First-principles data

Crystal, Space group, Method, Remark, Result, experiment
copper iron bromide Cu2FeBr6, #15, DFT-HSE06, -, calculated direct band gap 0.44 eV, -
Cs4Rb3KBr8, R-3m, r2SCAN+rVV10 shifted to the HSE06 gap, -, optical absorption edge at 1 μm⁻¹ (direct transitions only) 5.55 eV; calculated offset of the absorption onset above the band gap 0.02 eV; optical absorption edge at 10 μm⁻¹ (direct transitions only) 6.30 eV; absorption coefficient at 589 nm from direct transitions 0.00 per μm; photovoltaic efficiency limit of a 0.5 μm film from direct optical transitions 0.0 %, -
palladium bismuth antimonide PdBiSb, #11, r2SCAN+rVV10, -, E_form -0.24 eV atom⁻¹, -
yttrium bismuth molybdenum oxide YBiMoO6, #163, DFT-r2SCAN, -, EFG V_zz (Mo) 2.68 ×10²¹ V/m²; Mo quadrupolar asymmetry parameter η_Q 0.00; magnitude of e²qQ/h at the Mo site 1.43 MHz; position of the highest-frequency peak in the molybdenum NQR spectrum 0.428 MHz; EFG V_zz (O) 3.85 ×10²¹ V/m²; O quadrupolar asymmetry parameter η_Q 0.27, -
Pt-Ag-Zn compound PtAg2Zn3, #65, DFT-r2SCAN, -, DOS(E_F) 0.29 per eV per atom, -
NbSbSi, #129, DFT-r2SCAN, -, imaginary dielectric function ε_2 (interband only) at 3 eV 26; imaginary dielectric function ε_2 (interband only) at 5 eV 20, -
SrCaCuSb2, Cmc21, r2SCAN+rVV10, -, magnitude of e²qQ/h at the Ca site 0.843 MHz; position of the highest-frequency peak in the calcium NQR spectrum 0.169 MHz; EFG V_zz (Cu) -1.39 ×10²¹ V/m²; Cu quadrupolar asymmetry parameter η_Q 0.56; magnitude of e²qQ/h at the Cu site 7.38 MHz; position of the highest-frequency peak in the copper NQR spectrum 3.87 MHz, -
ordered YTiGe0.5Si0.5, #99, DFT-r2SCAN, -, DOS(E_F) 0.30 per eV per atom, -
platinum rhodium selenide PtRh3Se8, #12, r2SCAN+rVV10, -, imaginary dielectric function ε_2 (interband only) at 0.5 eV 27; imaginary dielectric function ε_2 (interband only) at 0.75 eV 33; imaginary dielectric function ε_2 (interband only) at 1 eV 36; imaginary dielectric function ε_2 (interband only) at 1.25 eV 17; imaginary dielectric function ε_2 (interband only) at 1.5 eV 15; imaginary dielectric function ε_2 (interband only) at 2 eV 16, -
Hf-Ir-Pd-Al compound Hf3IrPd2Al3, #189, DFT-r2SCAN, -, mean Bader charge on hafnium atoms 1.68 e; mean Bader charge on iridium atoms -4.05 e; mean Bader charge on palladium atoms -2.74 e; mean Bader charge on aluminum atoms 1.49 e, -
La-Mg-Au-Zn compound LaMgAuZn, #216, DFT-r2SCAN, -, CIELAB lightness 83; a* (CIELAB colour) 4; CIELAB b* 18; CIELAB chroma 18, -
Sr-Sc-Pd compound SrScPd, #129, DFT-r2SCAN, -, mean Bader charge on strontium atoms 1.23 e; mean Bader charge on scandium atoms 1.37 e; mean Bader charge on palladium atoms -2.59 e, -
magnesium chromium hafnium nitride Mg3CrHf2N6, #12, DFT-r2SCAN, -, "unscreened plasma frequency 1.29 eV; v_F,rms 1.60 ×10⁵ m/s; λ × ρ_0 54.8 ×10⁻¹⁶ Ω m²; lowest Drude plasma frequency 0.54 eV; max. plasma freq. 1.60 eV; electrical resistivity times electron mean free path (ρ·λ) for transport along the best axis 37.7 ×10⁻¹⁶ Ω m²", -
titanium tin selenide Ti4SnSe8, #166, DFT-r2SCAN, "metallic, and in good metals electrons carry most of the heat", Pugh ratio (K/G) 1.41; longitudinal acoustic velocity 3.88 km/s; sound velocity v_T (shear mode) 2.34 km/s; mean sound velocity v_m 2.59 km/s; T_Debye 266 K; minimum lattice thermal conductivity 0.57 W m⁻¹ K⁻¹, -
bismuth chloride BiCl3, #62, r2SCAN+rVV10, -, minimum Bi–Cl interatomic distance 2.52 Å, -
Ta-Mo-Rh compound Ta4MoRh, #123, DFT-r2SCAN, -, bandgap calculated with spin–orbit coupling (SOC) 0.00 eV, -
Sr-Pt-Ga compound Sr3Pt4Ga2, #12, DFT-r2SCAN, -, bandgap calculated with spin–orbit coupling (SOC) 0.00 eV, -
Mg-Al compound Mg7Al13, #164, DFT-r2SCAN, -, V/N 18.9 Å³ per atom, -
Bi2STe2, #11, r2SCAN+rVV10, -, minimum Bi–S interatomic distance 2.71 Å; minimum Bi–Te interatomic distance 3.03 Å, -
Ti2Nb6Sn, C2/m, DFT-r2SCAN, -, EFG V_zz (Ti) -3.52 ×10²¹ V/m²; Ti quadrupolar asymmetry parameter η_Q 0.44; magnitude of e²qQ/h at the Ti site 21.0 MHz; position of the highest-frequency peak in the titanium NQR spectrum 4.41 MHz; EFG V_zz (Sn) 2.71 ×10²¹ V/m²; Sn quadrupolar asymmetry parameter η_Q 0.54, -
sodium europium sulfide NaEuS2, #166, DFT-r2SCAN, -, mean Bader atomic volume of sodium 9.6 Å^3; mean Bader atomic volume of europium 17.8 Å^3; mean Bader atomic volume of sulfur 34.0 Å^3, -
V-Cr-Pt compound V4Cr3Pt, #123, DFT-r2SCAN, -, real relative permittivity (n² − k²) at 633 nm 10; imaginary part of the dielectric constant at a wavelength of 633 nm 27, -
Y-Pt-Cu-Al compound Y2Pt3CuAl4, #115, DFT-r2SCAN, -, E_form -1.03 eV atom⁻¹, -
Cr3Se3S, Cm, DFT-r2SCAN, -, DOS(E_F) 0.26 per eV per atom, -
calcium manganese oxide CaMnO3, #182, r2SCAN+U, -, elastic shear modulus 58.7 GPa; Young modulus 151 GPa; transverse contraction ratio 0.28; D_calc 3.76 g/cc; inverse volume compressibility 113 GPa; universal elastic anisotropy index 0.71, "CaMnO3 (orthorhombic perovskite, Pnma): bulk modulus 195 GPa (300 K, synchrotron powder XRD in diamond anvil cell)"
ordered AgMg0.5Hg0.5Cl3, #146, DFT-HSE06, -, calculated energy gap 2.69 eV, -
Sc8As3P3S, R-3m, DFT-r2SCAN, -, reflectivity at 450 nm 37 %; reflectivity at 550 nm 38 %; reflectivity at 633 nm 38 %; reflectivity at 650 nm 37 %, -
calcium vanadium oxide Ca2VO4, #55, r2SCAN+U, -, EFG V_zz (Ca) -3.17 ×10²¹ V/m²; Ca quadrupolar asymmetry parameter η_Q 0.14; magnitude of e²qQ/h at the Ca site 3.13 MHz; position of the highest-frequency peak in the calcium NQR spectrum 0.669 MHz; EFG V_zz (V) 1.99 ×10²¹ V/m²; V quadrupolar asymmetry parameter η_Q 0.52, -
C7H6ClN5Zn, #9, r2SCAN + SOC, -, magnitude of the valence-band spin splitting 7 meV; conduction band spin-splitting energy 0.00 meV, -
niobium nickel boride Nb2NiB2, #65, DFT-r2SCAN, -, Nb 4d contribution to N(E_F) in states per eV per Nb atom 0.66; Ni 3d contribution to N(E_F) in states per eV per Ni atom 0.87; B 2p contribution to N(E_F) in states per eV per B atom 0.058, -
Sc-Ta-Ru compound Sc4TaRu5, #123, DFT-r2SCAN, -, V/N 16.2 Å³ per atom, -
Sc-Pt-Ga-Al compound ScPtGaAl, #12, DFT-r2SCAN, -, minimum Pt–Al interatomic distance 2.51 Å; minimum Pt–Ga interatomic distance 2.56 Å; minimum Sc–Pt interatomic distance 2.77 Å, -